DFT results

BaPt4Se6 [C2/m] | r²SCAN | formation energy -0.78 eV per atom
FeGa2CrO6 [Pc] | r2SCAN+U | magnetic moment 0.00 μB per atom
TiNiSi-type NbOsSi | GGA-PBE | formation energy -0.57 eV per atom
W2O4NCl [Pm] | r2SCAN+D4 | magnetic moment 0.00 μB per atom
KZnAs [P4/nmm] | GGA-PBE | volume 25.1 Å³ per atom; vs expt.: KZnAs (P63/mmc): volume = 26.43 Å³/atom (diffraction)
KFe2As2 [I4/mmm] | r²SCAN | bulk modulus 36 GPa; vs expt.: bulk modulus = 40 GPa (tetragonal ThCr2Si2-type, powder, 300 K, high-pressure synchrotron XRD)
Ba2NI [R-3m] | r2SCAN+rVV10 | formation energy -1.31 eV per atom
YZnSn [P3m1] | r²SCAN | shear modulus 43 GPa | Young's modulus 107 GPa